Calculated properties

Formula, Space group, Method, Cell volume per atom [A^3/atom], measured
hexagonal LaF₃, "P6₃/mmc, no. 194", PBE0, 14, volume = 13.70 Å³/atom (diffraction)
tetragonal MnCuS₂, "I4̄2d, no. 122", r2SCAN, 19, -
Na3Tl2OsO6, C2/m, r2SCAN, 14, -
LaAsSe, Pnma, PBE, 26, -